Calculated properties

Measurements on NiAl (Pm-3m) find a volume of 11.96 Å³/atom (diffraction). When B2 NiAl in Pm-3m is calculated with DFT (LDA), the average volume per atom is 11 A^3/atom. We ran DFT (LDA) on ScGa$_2$N$_3$ (scandium gallium nitride) in P3m1 and found that its average volume per atom is 12 A^3/atom.